Simulation summary

tetragonal ordered Sn0.5Ge0.5O in No. 129 / rev-vdW-DF2 / V/N 16 Å3/atom
monoclinic ordered Ge0.25Si0.75O2 in No. 5 / DFT-PBE (remark: doubtful: it includes the strain energy of another functional's geometry) / formation energy per atom -2.4 eV atom⁻¹
orthorhombic Pb3F5I in No. 36, under 4.5 GPa pressure / rSCAN / calculated band-gap energy 3.6 eV
orthorhombic ordered Ti0.5Hf0.5Si in No. 25, at the lattice parameters of TiTaSi2 / DFT-PBEsol / mean NN distance 2.584 Å / mean distance d_avg of the 12 nearest atoms from the Hf site 2.789 Å
orthorhombic SSeI4 in No. 65 / rev-vdW-DF2 / calculated band-gap energy 0.7 eV
hexagonal ZrS in No. 194 / DFT-r2SCAN / average DOS within approximately ±0.2 eV of the Fermi level 0.392 states/eV per atom
orthorhombic ordered Hf0.25Ti0.75Si in No. 51 / DFT-r2SCAN (remark: doubtful: it includes the strain energy of another functional's geometry) / formation energy per atom -0.5 eV atom⁻¹
SrSc2SnO6 in R32 / DFT-PBEsol / conduction-band effective mass 0.40 m_e
brannerite-type V2ZnO6, under 4 GPa pressure / DFT-HSE06 / calculated band-gap energy 3.5 eV; vs lab value: V2ZnO6 (C2/m) at ambient pressure: band gap 2.09 eV (powder, diffuse reflectance)
Ag2CoBi in Fm-3m / MACE-MPA-0 (machine-learned potential) / elastic constant C11 49.98 GPa / elastic constant C12 82.72 GPa / elastic constant C44 9.54 GPa
Zr2Fe3Ge in P63/mmc, -1.2% biaxial strain in the (0001) plane / DFT (LDA) / average DOS within approximately ±0.4 eV of the Fermi level 0.806 states/eV per atom / spin polarization ratio near the Fermi energy -14.20 % / maximum spin magnetic moment on a single atom 1.324 μB / E(ε) − E(0) 4.874 meV per atom / average in-plane stress (σxx + σyy)/2 (tensile > 0) -4.710 GPa
tetragonal ordered AlP0.75As0.25 in No. 121, under biaxial strain of +1% in the (001) plane / WC / calculated smallest direct gap 1.300 eV
tetragonal ordered Sc0.5In0.5N in No. 123, +1.5% [001] uniaxial strain / PET-OMat-S+D3(BJ) (machine-learned potential) / E(ε) − E(0) 1.834 meV per atom / uniaxial stress (+ tensile, − compressive) 3.247 GPa
trigonal WVN2 in No. 156 / DFT-PBEsol / V/N 11 Å3/atom
Cs2LiScCl6 in R-3m, +2.4% biaxial strain in the (10-10) plane / DFT-PBEsol / V/N 28 Å3/atom; vs lab value: unstrained Cs2LiScCl6 (R-3m): volume 27.66 Å³/atom (diffraction)
tetragonal MnCl2 in No. 137 / PBE+D3(BJ) (remark: not the ground state; doubtful) / Poisson's ratio (Hill) 0.337
RbPbI2Br in Pmmm / revTPSS / conduction-band effective mass 0.52 m_e
AsTaO4 in Cmcm / CHGNet 0.3.0 (machine-learned potential) / V/N 14 Å3/atom
hexagonal MoSnS4 in No. 187 / PBE+D3(BJ) (remark: doubtful: the cell is unstable against strain in DFT) / elastic constant C11 184.4 GPa / elastic constant C12 57.77 GPa / elastic constant C13 9.13 GPa / elastic constant C33 49.85 GPa / elastic constant C44 -13.08 GPa
CdI2, nanosheet, -2% in-plane biaxial strain / HSE06@PBE / conduction band minimum below the vacuum level 3.5 eV
WTi3O8 in P2/m / DFT-PBEsol (remark: without LO-TO splitting) / highest phonon wavenumber at q = 0 (without LO–TO splitting) 731 cm^-1
hexagonal ordered W0.125Mo0.875N in No. 187, -3% [1-100] uniaxial strain / DFT-PBEsol / mean lateral strain ε_lat 0.746 %
CrB-type VB, under biaxial strain of +1.5% in the (001) plane / DFT-PBE / average DOS within approximately ±0.2 eV of the Fermi level 0.322 states/eV per atom / Fermi velocity averaged over the Fermi surface 3.774 10⁵ m/s / E(ε) − E(0) 7.934 meV per atom / average in-plane stress (σxx + σyy)/2 (tensile > 0) 9.107 GPa
ScHO2 in P21/m / rev-vdW-DF2 / V/N 9 Å3/atom